Cs2TeBr3I3 [R3m, No. 160]; DFT-PBE (remark: doubtful: it includes the strain energy of another functional's geometry); formation energy -1.07 eV per atom
HfSi4C3Ge2 [R3m, No. 160]; rev-vdW-DF2; formation energy 0.04 eV per atom
Er2FeB2 [P42/mnm]; DFT-PBE; formation energy -0.11 eV per atom
cubic perovskite PbTiO3; DFT (r2SCAN) (remark: doubtful: it includes the strain energy of another functional's geometry); formation energy -2.58 eV per atom; vs measured: PbTiO3 (P4mm): formation enthalpy -1191 kJ/mol, or -2.468 eV/atom (single crystal, 298 K, Knudsen effusion mass spectrometry with DSC heat capacities)
Si7C [P3m1, No. 156]; DFT-PBEsol; formation energy 0.23 eV per atom
CaZn5O6 [P31m, No. 157]; MACE-MPA-0 (machine-learned potential); formation energy -1.80 eV per atom
SiO2 [I4/mmm]; DFT-PBEsol; formation energy -2.88 eV per atom; vs measured: SiO2 (alpha quartz, P3121): formation enthalpy -3.1471 eV/atom
TiMoSe2Te2 [P-6m2, No. 187]; DFT (LDA); formation energy -0.58 eV per atom
PbSnO2S [Amm2, No. 38]; DFT-PBE; formation energy -0.87 eV per atom
K2CdSe2O6 [R-3m, No. 166]; revPBE (remark: doubtful: it includes the strain energy of another functional's geometry); formation energy -1.15 eV per atom
TaMoO4 [P21/c, No. 14]; DFT (LDA); formation energy -2.63 eV per atom
BaMnGe2 [I4/mmm, No. 139]; PET-OMat-S (machine-learned potential); formation energy -0.23 eV per atom
Al3Ga2P5 [R3m]; PET-OMat-S (machine-learned potential); formation energy -0.55 eV per atom
Ta3WC4 [C2/c]; MACE-MPA-0 (machine-learned potential); formation energy -0.44 eV per atom
Pb2TiVO6 [Pmm2, No. 25]; DFT (r2SCAN) (remark: doubtful: it includes the strain energy of another functional's geometry); formation energy -2.27 eV per atom
ordered Zr1.5Ti1.5C2 [P3m1, No. 156]; PET-OMat-S (machine-learned potential); formation energy -0.69 eV per atom
MnI2, two-dimensional structure; DFT-PBEsol (remark: not the ground state); formation energy -0.56 eV per atom
CaSbI [Fmmm, No. 69]; PET-OMat-S (machine-learned potential); formation energy -0.89 eV per atom
MnCa4S5 [P-6m2, No. 187]; DFT-PBE; formation energy -1.71 eV per atom
SrSi2 [Pnma, No. 62]; DFT-PBEsol; formation energy -0.36 eV per atom; vs measured: SrSi2 (I41/amd): formation enthalpy -120.9 kJ/mol (298 K, Knudsen effusion mass spectrometry and weight loss)
YZnSi [P-62m, No. 189]; DFT-PBE; formation energy -0.56 eV per atom
TiTaCu2 [Fm-3m, No. 225]; revPBE; formation energy 0.09 eV per atom
LaScGa2O6 [I-42m]; DFT (r2SCAN); formation energy -2.81 eV per atom
PtCoSi2 [Pmc21]; PET-OMat-S (machine-learned potential); formation energy -0.62 eV per atom
ordered YSc0.5Al0.5N2 [R3m, No. 160]; SCAN (remark: doubtful: it includes the strain energy of another functional's geometry); formation energy -1.78 eV per atom
ThCoSn4 [Cmcm, No. 63]; DFT (r2SCAN); formation energy -0.20 eV per atom
NiFe [R-3m, No. 166]; DFT (LDA); formation energy 0.01 eV per atom
PtNi3Al4 [Pm]; DFT-PBEsol; formation energy -0.69 eV per atom
ordered Ta0.5Nb0.5Al2 [P2, No. 3]; PET-MAD-S 1.6 (machine-learned potential); formation energy -0.16 eV per atom
Ag2IBr [P4/mmm]; SevenNet-0 (machine-learned potential); formation energy -0.13 eV per atom
CuSe [Pmmn]; DFT (LDA); formation energy -0.01 eV per atom; vs measured: CuSe (P63/mmc): formation enthalpy -39.5 kJ/mol (powder, 298.15 K, calorimetry)
LuFe4P12 [Im-3]; DFT (LDA); formation energy -0.77 eV per atom